Measurements on MoTe2 (P63/mmc) find a band gap of 1.0 eV (2H). Calculations on 2H-MoTe2 (P63/mmc) with HSE06@PBE yield a calculated band-gap energy of 1.06 eV.
With DFT-PBEsol, we obtain for CeCu₂SiGe (I4mm) a magnetic moment of 0.05 μ_B/atom.
Calculations on TaNbP2 (Imm2) (-1% biaxial strain in the (010) plane) with DFT (LDA) yield an E_strained − E_unstrained of 3.618 meV/atom and an avg. in-plane stress (+ = tension) of -3.577 GPa.
With MACE-MPA-0 (machine-learned potential), we obtain for PtIr₇Ge₇Si (Cm) a Hill-averaged shear modulus G_H of 70.16 GPa, a Young's modulus (Voigt–Reuss–Hill average) of 185.3 GPa, a Poisson's ratio ν_H in the Hill approximation of 0.320, a longitudinal sound velocity v_l (polycrystalline) of 4.417 km/s, a transverse elastic wave velocity in the polycrystal of 2.271 km/s and a Debye temperature (elastic) of 301.4 K.
Calculations on InCuSc2O4 (P-6m2) (on the lattice of InCuGa2O4) with DFT-r2SCAN yield a Hill-averaged shear modulus G_H of 43.62 GPa, a Young's modulus (Voigt–Reuss–Hill average) of 123.2 GPa, a C11 of 339.0 GPa, a C12 of 145.0 GPa, a C13 of 153.6 GPa and a C33 of 564.4 GPa.
With DFT-PBE, we obtain for CSi₃ (P3m1) a volume of 14.8 A^3/atom.
Calculations on CoNi₃Ge₂Si₂ (Pm) with PET-OMat-S (machine-learned potential) yield a minimum optical phonon frequency ω_min at the Γ point (imaginary modes negative) of 124.5 1/cm.
Calculations on Mg3SSeTe (P3m1) (+0.5% uniaxial strain along [11-20]) with DFT-PBE yield a m_e* of 0.21 mₑ.
With DFT-PBE, we obtain for Ba₃SrHf₂O₈ (Amm2) (remark: doubtful) a m_e* of 0.51 mₑ.
Calculations on In2Ga3AlP6 (P3m1) with SevenNet-0 (machine-learned potential) (remark: without LO-TO splitting) yield an ω_max(Γ) of 384 1/cm.
Calculations on a 2D sheet of InSbTe₃ with DFT-PBEsol (remark: doubtful) yield a valence band maximum below the vacuum level of 4.85 eV.
Calculations on TiMoC (R3m) with SCAN yield a density of states N(E) averaged over approximately E_F ± 0.2 eV of 0.684 states/eV per atom and an average v_F of 2.630 10⁵ m/s.
Calculations on HfZrN2 (P4/mmm) (-0.8% biaxial strain in the (001) plane) with PET-MAD-S 1.6 (machine-learned potential) yield a volume of 11.7 A^3/atom.
With rigid-ion Morse (force field), we obtain for Ba₂TiSnO₆ (Pmm2) (remark: doubtful) a volume of 13.4 A^3/atom.
Calculations on HfZrSi₂O₈ (Immm) with PBEsol+U yield a calculated E_g (direct) of 1.571 eV.
Calculations on Bi₂TaNbO₈ (Pm) (-3% uniaxial deformation along [100]) with DFT-PBEsol yield an E_strained − E_unstrained of 3.268 meV/atom and a σ_uniaxial (tensile > 0) of -2.251 GPa.